PET-OMAD-S (machine-learned potential) predicts that In₆N₅P (space group P3m1, #156) (under biaxial strain of -0.8% in the (0001) plane) has an E(ε) − E(0) of 1.380 meV atom⁻¹ and an average of the two in-plane principal stresses (tension taken as positive) of -1.649 GPa.
In experiments on CdAl2S4 (I-4), the band gap is 3.82 eV (single crystal, 295 K, transmittance and reflectance). SCAN predicts that spinel CdAl2S4 (space group Fd-3m) has a calculated energy band gap of 3.01 eV.
PET-OMat-S (machine-learned potential) predicts that TiPtSi₂ (space group Pmmm, #47) (-2.4% strain applied along the [010] axis) has a cell volume per atom of 14.4 Å3/atom.
PBE+D3(BJ) gives W₃MoS₆Se₂ (space group Imm2, #44) ((010) biaxial strain, ε_∥ = +2%, ε_⊥ = 0) a calculated lowest direct band-gap energy E_dir of 0.985 eV.
DFT-PBE predicts that InScN₂ (space group P4/mmm, #123) (remark: without LO-TO splitting) has a top zone-centre optical mode of 492 cm-1.
DFT-PBE predicts that WMoN₂ (space group Pnnm, #58) (under biaxial strain of -1.6% in the (001) plane) has a lattice parameter a of 4.871 Å, a lattice parameter b of 5.657 Å, a unit-cell parameter c of 2.893 Å, a calculated density of 12.82 g/cm³, an average nearest-neighbour interatomic distance of 2.165 Å and a min. Mo–1NN distance of 2.164 Å.
MACE-MPA-0 (machine-learned potential) gives Al5PAs4 (space group Cm) a lowest zone-center optical phonon frequency (negative if imaginary) of 93.16 cm-1.
In the lab, unstrained MnSnO3 (R-3) shows a volume of 12.02 Å³/atom (diffraction). PET-OMat-S (machine-learned potential) gives ilmenite-type MnSnO3 (space group R-3) (-1.5% biaxial strain in the (0001) plane) a cell volume per atom of 12.4 Å3/atom.
DFT-r2SCAN gives HfZrO4 (space group P-4m2) (on the lattice of HfTiO4) (remark: doubtful: the result may have an error that comes from the set-up or the analysis) an effective mass of electrons of 0.96 m₀.
Experimentally, ZrC (Fm-3m) has a shear modulus of 163.5 GPa (isotropic average), a Young's modulus of 402 GPa (nanoindentation), a C11 of 472 GPa (cubic, single crystal, 298 K) and a C12 of 98.7 GPa (cubic, single crystal, 298 K). DFT-PBE predicts that rock-salt ZrC (space group Fm-3m) has an electronic DOS in a window of about ±0.2 eV centered on the Fermi energy of 0.151 states/eV per atom, a ⟨v_F⟩ of 5.644 10⁵ m/s, an isotropic shear modulus μ (Hill approximation) of 164.4 GPa, a VRH Young's modulus of 395.7 GPa, an elastic stiffness constant C11 of 463.6 GPa and an elastic stiffness constant C12 of 102.3 GPa.
DFT-PBEsol predicts that Li₂Cr₃TeO₈ (space group R3̄m, #166) (under biaxial strain of +1.5% in the (101̄0) plane) has a unit-cell parameter c of 15.39 Å, a calculated density of 4.593 g/cm³, an average nearest-neighbour interatomic distance of 1.994 Å, a min. O–1NN distance of 1.975 Å, a distance from O to its farthest first-shell neighbor of 2.176 Å and a strain component in the direction normal to (101̄0) of -1.041 %.
PET-OMAD-S (machine-learned potential) predicts that a 2D slab of bismuth tellurium iodide (BiTeI) (biaxial in-plane strain ε = +1.5%) has an E(ε) − E(0) of 2.248 meV atom⁻¹ and an average in-plane stress (tensile positive) of 0.428 N/m.
EAM (force field) predicts that WCo3PtNi3 (space group P-4m2) (+1% uniaxial strain along [110]) has an E(ε) − E(0) of 0.191 meV atom⁻¹ and an axial stress under uniaxial loading (tensile positive) of 0.544 GPa.
DFT (LDA) predicts that TaNbC2 (space group R-3m) (+1.5% biaxial strain in the (0001) plane) has a cell volume per atom of 10.9 Å3/atom.
SevenNet-0 (machine-learned potential) gives Ta3Hf2ZrSb2 (space group Pm) a formation energy of -0.19 eV/atom.
DFT-PBEsol gives SnSi₅Ge₆ (space group Cm, #8) (-0.5% strain applied along the [010] axis) a lattice parameter a of 13.23 Å, a lattice parameter b of 3.970 Å, a unit-cell parameter c of 11.32 Å, a calculated density of 4.291 g/cm³, an average nearest-neighbour interatomic distance of 2.414 Å and a min. Si–1NN distance of 2.375 Å.